Computed values

According to DFT (LDA), InGaS3 (No. 8) (+1.5% biaxial strain in the (010) plane) has a largest S–ligand distance in the first coordination shell of 2.675 angstrom and a (010) out-of-plane strain of -0.859 %.
According to DFT-PBE, perite PbBiO2Cl (-3% biaxial strain in the (100) plane) has a calculated smallest valence-to-conduction band gap at the same k-point of 1.935 eV. Experiment gives PbBiO2Cl (Cmcm) an optical gap of 2.45 eV (at an unstated temperature, by diffuse reflectance, on a powder).
According to DFT-PBEsol, WRu3O8 (No. 148) has an enthalpy of formation of -1.31 eV per atom.
At the DFT-PBE level, DyCo2In7 (No. 139) shows an a-axis lattice constant of 4.503 angstrom and a length of lattice vector c of 21.65 angstrom.
At the DFT-PBE level, Y2PtZn (No. 123) (+1% biaxial strain in the (001) plane) shows a (001) out-of-plane strain of -0.960 %.
According to HSE06@PBE, Mo2S3Se (No. 156) has a calculated energy gap of 1.27 eV. In experiments on Mo2S3Se (alloy, P63/mmc), the optical gap is 1.79 eV (1 layer, photoluminescence).
According to DFT-r2SCAN, Cu2AlGaO4 (No. 164) has a lowest optical-branch frequency at the BZ center (negative for an imaginary mode) of 63.21 cm^-1.
According to DFT-PBEsol, FePt3Ni2 (No. 10) has an a-axis lattice constant of 7.732 angstrom, a unit-cell parameter b of 2.678 angstrom, a length of lattice vector c of 8.051 angstrom, a theoretical density of 16.11 g/cc, an average nearest-neighbor distance ⟨d_NN⟩ of 2.609 angstrom and an angle β between the conventional lattice vectors a and c of 110.3 °.
According to r2SCAN+D4, rock-salt gallium nitride (No. 225) has an enthalpy of formation of -0.27 eV per atom. In experiments on GaN (P63mc), the formation enthalpy is -37.7 kcal/mol (standard heat of formation extracted from N2 equilibrium pressure curve, equilibrium N2 pressure).
According to r2SCAN+rVV10, Cd3MnTe4 (No. 25) has an average electron effective mass of 0.14 m0.
At the DFT-PBE level, TaMoCo6 (No. 123) shows an enthalpy of formation of -0.13 eV per atom.
According to DFT-PBEsol, RuTiCN (No. 186) (on the lattice of RuCrCN) has a calculated energy gap of 0.00 eV.
According to DFT-PBE, Fe2HfTiO6 (R3) has a near-Fermi-level density of states (DOS, window half-width ≈ 0.2 eV) of 0.493 states/eV per atom, a spin polarisation near the Fermi level of -51.14 % and a max. atomic spin moment m_s of 3.468 Bohr magnetons.
According to DFT (LDA), rhombohedral Al4C3 (R-3m) (+1.5% biaxial strain in the (0001) plane) has a calculated smallest valence-to-conduction band gap at the same k-point of 2.079 eV.
According to PET-OMat-S (machine-learned potential), ZrV3N4 (Cmmm) (remark: not the ground state) has a lowest optical-branch frequency at the BZ center (negative for an imaginary mode) of -172.4 cm^-1.
According to DFT-PBE, Fe2PBi (No. 187) (remark: doubtful) has a net magnetization of 0.54 μB per atom.